{"formula": "monoclinic PtNiGeSi(010) surface", "sg": "P21/m", "case": "film thickness 5.4 Å", "xc": "PBEsol", "average DOS within approximately ±0.2 eV of the Fermi level [states/eV per atom]": 0.574}
{"formula": "orthorhombic Si2N2O (disilicon dinitride oxide)", "sg": "Cmc21", "case": "(010) surface plane, film thickness 11.1 Å", "xc": "MACE-MPA-0+D3(BJ) (machine-learned potential)", "surface energy σ [J/m2]": 2.24}
{"formula": "trigonal HfZrS3Se", "sg": "P3m1", "case": "P substitutional on S (site 1 of 3), 1-in-12 replacement", "xc": "LDA", "remark": "doubtful: it includes the strain energy of another functional's geometry", "substitution energy E_sub [eV]": 2.53}
{"formula": "triclinic SiGe3N4O2", "sg": "P1", "xc": "B3LYP", "calculated E_gap [eV]": 5.13}
{"formula": "tetragonal HgIn2(100) surface", "sg": "I4/mmm", "case": "film thickness 3.4 Å", "xc": "PBE", "work function φ [eV]": 3.54}
{"formula": "rock-salt InP", "sg": "Fm-3m", "case": "(001) surface, 8.3 Å film", "xc": "PBE", "average DOS within approximately ±0.2 eV of the Fermi level [states/eV per atom]": 0.594}
{"formula": "monoclinic Ga4Al2Sb2PN3", "sg": "Pm", "xc": "PET-MAD-S 1.6 (machine-learned potential)", "formation energy from the elements [eV per atom]": -0.29}
{"formula": "PbSb2O6-type calcium metaantimonate(11-20) surface", "sg": "P-31m", "case": "film thickness 10.5 Å", "xc": "HSE06@PBE", "electron affinity [eV]": 4.98}
{"formula": "rhombohedral HfZrCN", "sg": "R3m", "case": "neutral vacancy on the N sublattice, 28-atom supercell, elemental reference states", "xc": "PBE", "formation energy [eV]": 2.95}
{"formula": "orthorhombic TiNiSi2(100) surface", "sg": "Pmn21", "case": "film thickness 3.8 Å", "xc": "LDA", "remark": "doubtful: it includes the strain energy of another functional's geometry", "surface energy σ [J/m2]": 1.82}
{"formula": "hexagonal WTiS2Te2", "sg": "P-6m2", "case": "Cl substitutional on Te, with 12.5% chlorine", "xc": "PBE+D3(BJ)", "cell parameter a [Å]": 3.250, "unit-cell edge length c [Å]": 13.39, "average of the 3 shortest interatomic distances from the doping site [Å]": 2.422, "relative change in volume per atom [%]": -0.306}
{"formula": "monoclinic KO3Cl", "case": "neutral vacancy on the K sublattice, simulation box of 40 atoms", "xc": "PBEsol", "average outward displacement of the defect's nearest neighbors [Å]": 0.124, "largest atomic shift in the host crystal [Å]": 0.305}
{"formula": "monoclinic GeSi2N4(010) surface", "sg": "P21/m", "case": "film thickness 4.4 Å", "xc": "HSE06@PBE", "calculated E_gap [eV]": 1.91}
{"formula": "monoclinic Cd5S3Se2(010) surface", "sg": "Cm", "case": "film thickness 4.3 Å", "xc": "PBE", "valence band maximum below the vacuum level [eV]": 5.91}
{"formula": "InAlPSb", "sg": "P3m1", "case": "Sn substituting for In, 1 in 9", "xc": "LDA", "remark": "doubtful", "average DOS within approximately ±0.4 eV of the Fermi level [states/eV per atom]": 0.171}
{"formula": "α-SnSe", "sg": "Pnma", "case": "sheet, 3 layers", "xc": "HSE06@PBE", "remark": "doubtful: the step to a band edge, which was taken from another method's bands, may not hold here", "electron affinity [eV]": 3.44, "experiment": "SnSe (orthorhombic (GeS-type, Pnma)): electron affinity = 4.03 eV ((100) face, photoemission plus optical absorption)"}
{"formula": "LiBiCl2Br2", "sg": "Cmmm", "case": "neutral Br-on-Cl antisite, 24-atom cell", "xc": "PBE+D3(BJ)", "average outward displacement of the defect's nearest neighbors [Å]": 0.132, "largest atomic shift in the host crystal [Å]": 0.156}
{"formula": "hexagonal LaPd5", "sg": "P6/mmm", "xc": "PET-OMat-S (machine-learned potential)", "cell volume per atom [Å^3/atom]": 18.8, "experiment": "volume = 17.97 Å³/atom (diffraction)"}
{"formula": "rhombohedral elemental antimony(0001) surface", "sg": "R-3m", "case": "film thickness 18.4 Å", "xc": "r2SCAN", "average DOS within approximately ±0.2 eV of the Fermi level [states/eV per atom]": 0.094}
{"formula": "orthorhombic Al6As4SbP", "sg": "C222", "xc": "HSE06@PBE", "calculated E_gap [eV]": 1.81}
{"formula": "KInS2", "sg": "R-3m", "case": "neutral In-on-K antisite, 28-atom cell, from the pure elements", "xc": "PBE", "formation energy [eV]": 1.73}
{"formula": "D0a Cu3Al(100) surface", "case": "film thickness 8.5 Å", "xc": "PET-OMat-S (machine-learned potential)", "surface energy σ [J/m2]": 1.38}
{"formula": "orthorhombic Cs2PbCdBr3Cl3", "sg": "Pmmm", "xc": "TPSS", "remark": "doubtful: it includes the strain energy of another functional's geometry", "formation energy from the elements [eV per atom]": -1.45}
{"formula": "Al (aluminium)", "case": "(0001) surface slab, thickness of about 12 Å, with substitution of the outermost Al by Cu", "xc": "r2SCAN", "work function φ [eV]": 4.64}